Computed values

- ordered MgSn₀.₂₅Ge₀.₂₅Si₀.₅N₂ (P1), antimony on the silicon site (site 1 of 2), substitution level 1/4: PBEsol+D3 net spin moment of the cell 0.926 μB, largest spin moment on one atom 0.233 μB
- ordered HfGe₀.₅Si₀.₅O₄ (I4̄): PBE bulk modulus 220 GPa
- Cr₂TiS₄ (C2/m), (001) slab, film thickness 10.6 Å: PBEsol density of states within about 0.2 eV of the Fermi level 0.703 states/eV per atom, spin polarisation near the Fermi level 26.63 %, largest spin moment on one atom 1.330 μB
- TiTaAl6 (P4/mmm), W substituting for Ti, under +1% of biaxial strain in the (001) plane, 1 in 4: PBEsol density of states within about 0.4 eV of the Fermi level 0.279 states/eV per atom
- Ga₃As₂Sb (Imm2): SevenNet-0 (machine-learned potential) volume 26 Å³/atom
- ordered Ga₀.₇₅Al₀.₂₅As (Cm), (010) slab, film thickness 9.9 Å: LDA surface energy 0.7 J/m2
- TiGeSi (F222), (110) slab, film thickness 6.4 Å: PBE work function 4.6 eV
- MnZnTe2, (10-10) film, about 11 Å thick, with Se for the outermost Te: PW91 density of states within about 0.2 eV of the Fermi level 0.337 states/eV per atom, spin polarisation near the Fermi level 7.48 %, largest spin moment on one atom 4.093 μB
- ordered InAs₀.₂₅Sb₀.₇₅ (Amm2), cadmium on the indium site (next to 2 As and 2 Sb), 12.5% Cd substitution: r2SCAN lattice constant a 4.550 Å, lattice constant b 9.078 Å, lattice constant c 12.88 Å, mean distance from the doped site to its 4 nearest neighbours 2.752 Å, change in volume per atom -0.820 %
- CdHg₂Te₃ (C2), chlorine on the tellurium site (2-fold site), 16.7% Cl substitution: SCAN calculated gap between filled and empty levels 0.000 eV
- WSeTe, bismuth on the tungsten site in a sheet, substitution level 1/12: HSE06 (remark: doubtful) ionization energy 5.1 eV
- MgSn₃O₄ (I4mm), two-dimensional (2D) nanosheet, N = 2 layers: r2SCAN (remark: doubtful) ionization energy 4.3 eV
- O3-type NaCrS₂: HSE06 calculated widest gap near the Fermi level 2.275 eV, calculated gap between filled and empty levels 2.275 eV, largest spin moment on one atom 3.136 μB; vs experimental value: ordered moment 3 μB (O3-type layered, rhombohedral, for Cr, quoted experimental value)
- BaSeS (Cc): PBE lattice constant a 9.545 Å, lattice constant b 4.943 Å, lattice constant c 9.312 Å, density 4.239 g/cm³, mean distance to the nearest neighbour 2.607 Å, β of the conventional cell 117.6 °
- ordered Ta₀.₅Nb₀.₅C (C2/m), (010) slab, film thickness 6.3 Å: PBEsol work function 4.2 eV
- ordered Ge₀.₅₆₂₅Si₀.₄₃₇₅ (Pm): PBEsol lattice constant a 6.803 Å, lattice constant b 3.937 Å, lattice constant c 12.90 Å
- D019 WIr₃, (0001) slab, film thickness 4.4 Å: r2SCAN (remark: doubtful) density of states within about 0.2 eV of the Fermi level 1.129 states/eV per atom
- orthorhombic MgSiO₃ perovskite, (001) slab, film thickness 9.5 Å: LDA ionization energy 7.0 eV
- Pb₃Si₃N₈ (C2): r²SCAN+D3(BJ) density of states within about 0.4 eV of the Fermi level 0.028 states/eV per atom
- InGaSb2 (P3m1), (11-20) surface, 6.7 Å film: PBEsol calculated band gap 0.5 eV; vs experimental value: bulk Ga0.5In0.5Sb (alloy, F-43m): band gap 0.43 eV
- ThCr2Si2-type BaRu₂As₂ (I4/mmm), silicon on the arsenic site, 3.85% Si substitution: PBEsol density of states within about 0.4 eV of the Fermi level 0.396 states/eV per atom
- ordered Sn₀.₅Ge₀.₅Se₀.₅Te₀.₅ (Pm): LDA volume 26 Å³/atom
- SnSi2CGe2 (Cm): PBE+D3(BJ) (remark: doubtful: it includes the strain energy of another functional's geometry) energy of formation 0.3 eV/atom
- Hg₃SeTe₂ (I4̄m2): Stillinger-Weber (force field) volume 32 Å³/atom
- AuCoAs₂ (P3̄m1): PBEsol (remark: doubtful: it includes the strain energy of another functional's geometry) energy of formation -0.1 eV/atom
- PbHfO3 (P4mm): PBE mean electronic relative permittivity 5.968, long-wavelength refractive index (mean over directions) 2.443, birefringence (extraordinary less ordinary index) -0.075
- MoSeTe (Pmn2₁), two-dimensional (2D) nanosheet, 1-layer-thick film: HSEsol (remark: doubtful) electron affinity 5.0 eV
- FeBi2Se4 (R-3m): LDA energy of formation -0.2 eV/atom
- ordered Hf₀.₅Zr₀.₅O₂ (Pc), (010) slab, film thickness 15.7 Å: PBEsol ionization energy 7.3 eV
- TiPtSi2 (Pmn21), (100) surface, 6.1 Å film: PBE density of states within about 0.2 eV of the Fermi level 0.624 states/eV per atom
- ordered Sn₀.₂₅Si₀.₇₅ (Pmma), neutral interstitial tin, periodic cell with 32 atoms: PBE largest shift of a host atom 2.210 Å
- CsCl-type TiRu, neutral ruthenium-site vacancy, 32-atom supercell, Ti-rich conditions: PBE defect formation energy 1.2 eV